crystal & space group & case & experiment & method & remark & result \\
\hline
rhombohedral MnTi2PbO6 & R3 & - & - & PBEsol & doubtful & hole mass (harmonic mean over directions) 3.860 m_e \\
CrB-type ZrNi & - & -2.4% biaxial strain in the (001) plane & unstrained ZrNi (Cmcm): volume 16.65 Å³/atom (diffraction) & EAM (force field) & doubtful: it relaxed to a cell whose proportions differ from the given one's by over 8% & volume 15 Å³ per atom \\
CdSiSeTe2 & - & 2D slab, +1% uniaxial strain in its plane, at right angles to a shortest lattice vector & - & PBEsol & doubtful & work function 4.7 eV \\
triclinic Sr2CrN3 & P-1 & - & - & MS2 & - & calculated smallest direct gap 1.234 eV \\
GeZr2TiO8 & P-4m2 & - & - & r²SCAN & - & mean electron effective mass 0.42 electron masses \\
epsilon-Bi2O3 & Pccn & +1% biaxial strain in the (100) plane & unstrained Bi2O3 (P21/c): band gap 2.8 eV (approximate) & r²SCAN & - & calculated band gap 2.7 eV \\
hexagonal ZnIn2GeO6 & P-6m2 & - & - & MACE-MPA-0 (machine-learned potential) & - & lowest optical phonon at the zone centre (negative if imaginary) 59.31 cm⁻¹ \\
strontium carbide-I & - & -3% uniaxial strain along [110] & - & PBEsol & - & lowest optical phonon at the zone centre (negative if imaginary) 182.0 cm⁻¹ \\
rhombohedral Sc3BiO6 & R3 & +1.5% uniaxial strain along [0001], other dimensions held & - & revPBE & - & calculated band gap 3.2 eV \\
rhombohedral Al8P7N & R3m & - & - & PBE & - & density 2.374 g/cm³; mean distance to the nearest neighbour 2.289 Å; lattice constant a 3.807 Å; lattice constant c 74.69 Å; mean distance from the N site to its 4 nearest neighbours 2.161 Å \\
monoclinic AlGaO3 & Cm & - & - & PBE & - & volume 10 Å³ per atom \\
tetragonal YAuAs2 & P4/nmm & on the lattice of YCuAs2 & - & LDA & - & density of states within about 0.2 eV of the Fermi level 0.289 states/eV per atom \\
rhombohedral GeSi4C5 & R3m & - & - & GFN1-xTB (tight binding) & without LO-TO splitting & highest zone-center phonon frequency 773 cm⁻¹ \\
Cu3Sn & P63/mmc & -1.5% uniaxial strain along [1-100] & - & r²SCAN & doubtful: the k-mesh, or the interpolation on it, may be too coarse; without LO-TO splitting & highest zone-center phonon frequency 224 cm⁻¹ \\
rhombohedral MgZn2In2O6 & R3m & +2.4% biaxial strain in the (0001) plane & - & MACE-MPA-0+D3(BJ) (machine-learned potential) & - & energy relative to the unstrained cell 12.12 meV/atom; mean in-plane stress, positive in tension 5.919 GPa \\
orthorhombic potassium niobate & - & - & - & GW (G₀W₀@PBE) & doubtful: the cell may not be fully relaxed & calculated band gap 3.2 eV \\